First-principles data

triclinic Ag1 Cd1 Cu1 S3 Se1 Sn1 (P1) (+3% biaxial strain in the (010) plane) was studied in GGA-PBEsol, where its atomic volume equals 23.4 Å³ per atom.
Within BEEF-vdW, YAlHfN2 (C2/m) is found to have an atomic volume of 14.1 Å³ per atom.
orthorhombic Bi1 P1 Zn1 (I2_12_12_1) was studied in HSE06, where its atomic volume equals 23.8 Å³ per atom.
Within HSE06, Zn2GaAl2 (P-3m1) is found to have an atomic volume of 18.1 Å³ per atom.
Within r²SCAN+rVV10, rhombohedral Cd1 S3 Se1 Zn3 (R3m) is found to have an atomic volume of 21.5 Å³ per atom.
Within HSE06, cubic Al1 Cu4 Ta1 (F-43m) is found to have an atomic volume of 13.4 Å³ per atom.
Within HSE06, hexagonal Na1 O1 (P-6m2) is found to have an atomic volume of 12.7 Å³ per atom. In experiments on Na1 O1 (P-62m), the volume is 12.48 Å³/atom (diffraction).
Within GGA-PBEsol, tetragonal Ga1 Pt2 Sb1 Zr2 (I-42d) (at 4 GPa) is found to have an atomic volume of 19.8 Å³ per atom.
Within MACE-MPA-0 (machine-learned potential), cubic perovskite CsYbCl3 (Pm-3m) (+1.6% uniaxial strain along [110]) is found to have an atomic volume of 32.5 Å³ per atom.
Within WC, tetragonal Cu2 Ga1 In1 S4 (I-4) is found to have an atomic volume of 19.9 Å³ per atom.
triclinic ordered CaAs0.5P3.5 (P1) was studied in r²SCAN, where its atomic volume equals 23.6 Å³ per atom.
ScRh3B2 (P6/mmm) was studied in r²SCAN-L, where its atomic volume equals 12.7 Å³ per atom.
tetragonal Au2 Ge1 Te4 Zn1 (I-4) was studied in HSE06, where its atomic volume equals 29.9 Å³ per atom.
Within r²SCAN, Ac4N2O2BrCl (C222) is found to have an atomic volume of 24.7 Å³ per atom.
Within GGA-PBEsol, tetragonal Al1 Cu1 Ni2 (I4/mmm) is found to have an atomic volume of 11.2 Å³ per atom.
tetragonal Al1 Mo4 (I4/m) was studied in PET-MAD-S 1.6 (machine-learned potential), where its atomic volume equals 15.5 Å³ per atom.
CaGa2As2O7 (R32) was studied in MACE-MPA-0 (machine-learned potential), where its atomic volume equals 16.0 Å³ per atom.
NbCuAg (P63/mmc) was studied in MACE-MPA-0 (machine-learned potential), where its atomic volume equals 15.6 Å³ per atom.
Within r²SCAN, tetragonal Al2 Se4 Zn1 (I-42m) (-2% biaxial strain in the (110) plane) is found to have an atomic volume of 23.3 Å³ per atom. In experiments on unstrained Al2 Se4 Zn1 (I-4), the volume is 23.58 Å³/atom (diffraction).
tetragonal ordered Ga0.5Al0.5P (P-4m2) was studied in r²SCAN, where its atomic volume equals 20.4 Å³ per atom.
Within optB86b-vdW, tetragonal S4 Sb1 Sc4 (I4/m) is found to have an atomic volume of 20.9 Å³ per atom.
cubic B1 Ru3 Zr1 (Pm-3m) was studied in r²SCAN, where its atomic volume equals 13.8 Å³ per atom.
Within r²SCAN+rVV10, orthorhombic As1 Pt1 S1 (Pmn2_1) is found to have an atomic volume of 18.3 Å³ per atom.
rhombohedral Cl1 S3 Tl1 (R3m) was studied in LDA, where its atomic volume equals 25.4 Å³ per atom.